compound, space group, method, result, measured
K2O3(ClO4), Pmn21, DFT (r2SCAN), ρ 2.32 g/cm³; energy relative to the most stable decomposition products 56 meV per atom; atomisation energy per atom 2.98 eV/atom, -
Ra2LaTaO6, I4/m, hybrid DFT (HSE06), calculated min. direct gap 5.06 eV; ρ 8.67 g/cm³, -
Pd6CdZn, P4/mmm, DFT (r2SCAN), ρ 11.14 g/cm³; energy relative to the most stable decomposition products 14 meV per atom; atomisation energy per atom 3.71 eV/atom; total DOS at the Fermi energy 0.62 per eV per atom, -
tin dichloride, I-4, r2SCAN+rVV10, calculated min. direct gap 3.61 eV, "SnCl2 (Pnma): band gap 3.9 eV (300 K, diffuse reflectance)"